Simulation summary

Crystal	Symmetry	System	Theory	Remark	Result	experiment
orthorhombic Cu$_3$SrO$_4$	Cmmm, orthorhombic	under uniaxial strain of -1.5% in the [010] direction	PBEsol+DMFT	-	maximum PM-phase persistent d-shell moment 0.464 μB; max. d-shell μ$_{inst}$ 0.909 μB; ratio of the quasiparticle effective mass to the band mass 3.426	-
tetragonal Al$_7$AuLa$_2$	P$\bar{4}$m2, tetragonal	-	MACE-MPA-0 (machine-learned potential)	-	volume 20.8 Å^3/atom	-
AgAlGeS4	I-4	-	PET-OMAD-S (machine-learned potential)	-	formation energy per atom -0.58 eV/atom	-
rhombohedral LaHBrI	R3m, rhombohedral	at 0.5 gigapascals	r²SCAN+D3(BJ)	-	softest optical mode frequency at q = 0 (negative if unstable) 83.03 cm-1	-
cubic CrMo$_2$W	F$\bar{4}$3m, cubic	biaxially strained by -0.75% in the (001) plane	HSE06	-	ΔE vs. the undeformed cell 2.486 meV per atom; avg. in-plane stress (+ = tension) -4.197 GPa	-
PbGe2Te3	Cm	+1% biaxial strain in the (001) plane	r²SCAN	-	volume 31.6 Å^3/atom	-
Ga2Al2As3Sb	C2	-	GFN1-xTB (tight binding)	-	shear modulus (VRH average) 24.91 GPa; isotropic Young's modulus in the Voigt–Reuss–Hill (VRH) scheme 65.77 GPa; Poisson's ratio (Hill) 0.320; Vickers hardness (empirical model) 3.762 GPa; longitudinal wave speed c$_L$ in a polycrystal 4.477 km/s; v$_t$ (polycrystal) 2.303 km/s	-
rhombohedral BAlPSb	R3m, rhombohedral	-	r²SCAN	-	hole effective mass m$_h$* harmonically averaged over directions 0.240 m_e	-
tetragonal CdAg$_2$SiO$_4$	I$\bar{4}$2m, tetragonal	lattice parameters set to Ag$_2$ZnSiO$_4$ values	HSE06	-	theoretical E$_{gap}$ 1.81 eV	-
tetragonal LaSb$_2$B$_2$N	I4/mmm, tetragonal	-	LAK	-	N(E) within ~0.2 eV of E$_F$ 0.292 states/eV per atom	-
BeMg4S5	I-4m2	-	r²SCAN+rVV10	-	hole effective mass m$_h$* harmonically averaged over directions 0.823 m_e	-
tetragonal SnIn$_2$S	I$\bar{4}$2d, tetragonal	under uniaxial strain of +1.5% in the [110] direction	HSE06	-	ΔE vs. the undeformed cell 1.368 meV per atom; longitudinal stress in uniaxial tension (+) or compression (−) 0.913 GPa	-
monoclinic Sn$_4$Te$_4$SeS	P2/m, monoclinic	-	r²SCAN+rVV10	-	volume 29.3 Å^3/atom	-
tetragonal Ni$_5$Fe$_4$	I4/mmm, tetragonal	-	HSE06	doubtful: it relaxed to a cell whose proportions differ from the given one's by over 8%	formation energy per atom -0.20 eV/atom	-
tetragonal sodium fluoride (NaF)	I4/mmm, tetragonal	-	r²SCAN+rVV10	doubtful: two programs disagree under rVV10; without LO-TO splitting	highest phonon wavenumber at q = 0 (without LO–TO splitting) 321 cm-1	NaF (Fm-3m): highest zone-centre phonon 250.5 cm⁻¹
tetragonal MoNbN	P4/nmm, tetragonal	+2% (001) biaxial strain, out-of-plane dimension fixed	r²SCAN	without LO-TO splitting	highest phonon wavenumber at q = 0 (without LO–TO splitting) 568 cm-1	-
anticotunnite dilithium oxide	-	under uniaxial strain of +0.8% in the [100] direction	r²SCAN	-	longitudinal stress in uniaxial tension (+) or compression (−) 1.233 GPa	-
orthorhombic GaIn$_3$P$_3$As	Pmm2, orthorhombic	lattice parameters set to In$_3$GaP$_3$Sb values	HSE06	-	theoretical direct band gap 0.841 eV	-
Li4HF3	Pm-3m	-	TM	-	volume 7.9 Å^3/atom	-
ZrSH2	R3m	-	RPA@r²SCAN	-	formation energy per atom -1.01 eV/atom	-
orthorhombic hafnium germanate (HfGeO$_4$)	Cmmm, orthorhombic	biaxially strained by +2% in the (001) plane	evGW0@r²SCAN	-	theoretical E$_{gap}$ 3.80 eV	-
rhombohedral Cd$_3$MgSeTe$_3$	R3m, rhombohedral	shear strain of +1.2% between the [11$\bar{2}$0] and [0001] directions	r²SCAN+D4	-	theoretical direct band gap 1.347 eV	-
MgZn5SSe5	Cm	-	PBEsol	-	volume 21.4 Å^3/atom	-
tetragonal Ag$_2$NaCl$_3$	I4/mmm, tetragonal	-	PET-OMat-S (machine-learned potential)	without LO-TO splitting	highest phonon wavenumber at q = 0 (without LO–TO splitting) 171 cm-1	-
monoclinic SnSbAs$_2$	Cm, monoclinic	-	PBEsol	-	formation energy per atom -0.03 eV/atom	-
trigonal Au$_2$LaSrP$_2$	P$\bar{3}$m1, trigonal	under uniaxial strain of -3.6% in the [11$\bar{2}$0] direction	r²SCAN	-	volume 22.6 Å^3/atom	-
triclinic LuYB$_2$	P$\bar{1}$, triclinic	-	r²SCAN+D3(BJ)	-	formation energy per atom -0.48 eV/atom	-
PtPd2Al	I4/mcm	-	PBEsol	-	N(E) within ~0.4 eV of E$_F$ 0.584 states/eV per atom	-
tetragonal In$_5$N$_2$As$_3$	I$\bar{4}$m2, tetragonal	-	r²SCAN+D3(BJ)-ATM	-	formation energy per atom -0.13 eV/atom	-
orthorhombic LiAuCa	Imm2, orthorhombic	at 4.5 gigapascals	r²SCAN+SOC	-	volume 19.8 Å^3/atom	-
cubic indium(II) telluride (InTe)	Fm$\bar{3}$m, cubic	-	PET-OMAD-S (machine-learned potential)	-	volume 29.0 Å^3/atom	volume 29.22 Å³/atom (diffraction)
orthorhombic MgTi$_2$	Cmcm, orthorhombic	-	PBEsol	-	N(E) within ~0.2 eV of E$_F$ 1.201 states/eV per atom	-